According to HSE06, CO2 (carbon dioxide) (I-42d) has an atomic volume of 7.5 A^3/atom. In experiments on CO2 (Pa-3), the volume is 14.82 Å³/atom (150 K, diffraction).

According to PBEsol, Ti5Ta4Cu (P4/mmm) has an atomic volume of 16.3 A^3/atom.

At the MACE-MPA-0 (machine-learned potential) level, MnNiP (P4/nmm) shows an atomic volume of 11.5 A^3/atom.

At the rev-vdW-DF2 level, 3R-tantalum disulfide (R3m) (+1% uniaxial deformation along [1-100]) shows an atomic volume of 19.4 A^3/atom. Experiment gives unstrained TaS2 (Fmm2) a volume of 35.06 Å³/atom (diffraction).

According to r²SCAN+D3(BJ), the hafnium palladium sulfide Hf2PdS6 (P-1) has an atomic volume of 20.5 A^3/atom.

According to PET-OMAD-S (machine-learned potential), ordered Cd0.6Mg0.4Te (R3m) has an atomic volume of 33.9 A^3/atom.

At the PET-OMAD-S (machine-learned potential) level, In4Al2P5As (P3m1) shows an atomic volume of 24.1 A^3/atom.

According to optPBE-vdW, NaScAg2Cl6 (R3) (at 1.5 GPa) has an atomic volume of 23.5 A^3/atom.

At the PET-OMat-S (machine-learned potential) level, the lead cadmium selenide PbCdSe2 (P4/mmm) shows an atomic volume of 27.0 A^3/atom.

According to PET-MAD-S 1.6 (machine-learned potential), S (sulfur) (P3121) has an atomic volume of 27.6 A^3/atom. Experiment gives S (Fddd) a volume of 25.76 Å³/atom (298 K, diffraction).

According to rev-vdW-DF2, the molybdenum platinum sulfide MoPt2S6 (C2/m) has an atomic volume of 18.6 A^3/atom.

At the PBEsol level, CuC4N6 (P42/mnm) (remark: doubtful) shows an atomic volume of 16.1 A^3/atom.

According to r²SCAN+D4, the cesium magnesium phosphide CsMgP (P4/nmm) has an atomic volume of 28.9 A^3/atom.

According to HISS+SOC, ordered Ta0.125Nb0.875 (I4/mmm) has an atomic volume of 17.9 A^3/atom.

At the r2SCAN level, ordered Mg0.125Cd0.875Te (I-42m) shows an atomic volume of 35.1 A^3/atom.

At the r2SCAN level, the niobium vanadium arsenide NbV2As (Cmcm) shows an atomic volume of 15.0 A^3/atom.

At the MACE-MPA-0 (machine-learned potential) level, HfPt6Ag intermetallic (Cmmm) (ordered, space group Cmmm) shows an atomic volume of 16.3 A^3/atom.

According to MACE-MPA-0+D3(BJ) (machine-learned potential), ZrNBr (zirconium nitride bromide) (R-3m) has an atomic volume of 19.3 A^3/atom. Experimentally, ZrNBr (Pmmn) has a volume of 21.37 Å³/atom (diffraction).

At the PET-MAD-S 1.6+D3(BJ) (machine-learned potential) level, CuInSi2O6 (R3) (+1% (0001) biaxial strain) shows an atomic volume of 9.7 A^3/atom.

According to PBEsol, Ca2LaYIn4Si4 (C2/m) has an atomic volume of 23.9 A^3/atom.

At the r2SCAN level, the lead tantalum niobium oxide PbTaNbO6 (P-1) (P-1 ordering, 67% unlike pairs) shows an atomic volume of 14.9 A^3/atom.

According to LDA, TaNbC2 (P-6m2) (at 5 GPa) has an atomic volume of 10.6 A^3/atom.

At the GFN1-xTB (tight binding) level, ordered Sn0.125Ge0.8125Si0.0625 (P3m1) shows an atomic volume of 25.1 A^3/atom.

According to PET-OMat-S (machine-learned potential), the strontium magnesium lithium silicide SrMgLiSi2 (P42/mmc) has an atomic volume of 21.7 A^3/atom.